Simulation summary

trigonal Al3PtZr2 [No. 156], with the lattice vectors of Ti2PtAl3 by PBEsol (remark: without LO-TO splitting) → highest zone-center phonon frequency 433 cm⁻¹
rhombohedral AlLi2NaF6 [No. 148] by PET-MAD-S 1.6+D3(BJ) (machine-learned potential) → bulk modulus 69 GPa
tetragonal NiCo2Ti [No. 123] by r2SCAN (remark: doubtful) → formation energy -0.29 eV per atom
cubic PbF2 by PBEsol → volume 17.1 Å³ per atom [measured: volume = 17.46 Å³/atom (diffraction)]